Simulation summary

crystal, symmetry, case, experimental value, functional, remark, result
CrB-type nickel monoboride, -, "ε_[010] = -3%, uniaxial", -, AM05, -, "density of states within about 0.2 eV of the Fermi level 0.291 states/eV per atom; mean Fermi velocity 4.430 10⁵ m/s; energy relative to the unstrained cell 9.132 meV/atom; uniaxial stress, positive in tension -12.97 GPa"
Cu2 Ga1 In1 Se4, I-42m, -, -, SevenNet-l3i5 (machine-learned potential), -, volume 23.9 Å³/atom
Sr2Ta2O7, Cmcm, at 5 GPa, "Sr2Ta2O7 (Cmcm): a = 3.938, b = 27.199, c = 5.693 Å (on the paper's own axes)", DFT (r2SCAN), -, lattice constant a 3.936 Å; lattice constant b 26.77 Å; lattice constant c 5.642 Å; density 7.252 g/cm³; mean distance to the nearest neighbour 2.025 Å; shortest distance from O to its first shell of neighbours 1.848 Å
Ag3 Al2 La1, Cmmm, -, -, optB88-vdW, -, density of states within about 0.2 eV of the Fermi level 0.457 states/eV per atom
h-BN, P63/mmc, at 2 GPa, "BN (hexagonal, P63/mmc) at ambient pressure: thermal conductivity 60 W/(m K) (ceramic), thermal conductivity 400 W/(m K) (in the basal plane)", rev-vdW-DF2, -, lowest optical phonon at the zone centre (negative if imaginary) 60.32 cm⁻¹; mean lattice thermal conductivity at 300 K 259.6 W/(m K); lattice thermal conductivity across the c axis at 300 K 383.7 W/(m K); mean lattice thermal conductivity at 300 K with a single isotope of each element 318.3 W/(m K)
Co1 Mg2 Sn1, P6₃/mmc, "ε_[11-20] = +2%, uniaxial", -, DFT (r2SCAN), -, mean transverse strain -0.589 %
Ba6Se3TeS2, C2/m, -, -, DFT-PBEsol, -, mean electronic relative permittivity 5.499; long-wavelength refractive index (mean over directions) 2.345
Ag1 B1 Ge1 O4, I-4, -, -, HISS, -, theoretical band gap 4.55 eV
Lu1 O2, P-1, -, -, DFT (r2SCAN), -, lowest optical phonon at the zone centre (negative if imaginary) 64.38 cm⁻¹
La2 Mg1 N1 Pt1, P4/mmm, -, -, PET-OMat-S (machine-learned potential), -, shear modulus (Hill average) 39.22 GPa; Young's modulus (Hill average) 101.3 GPa; elastic constant C11 133.1 GPa; elastic constant C12 57.38 GPa; elastic constant C13 51.75 GPa; elastic constant C33 143.5 GPa
Ag1 Cu1 Pt2, Pmmm, -, -, EAM (force field), without LO-TO splitting, top optical phonon 211 cm-1
ScRuCo2C, P4/mmm, -, -, DFT (r2SCAN), -, volume 11.8 Å³/atom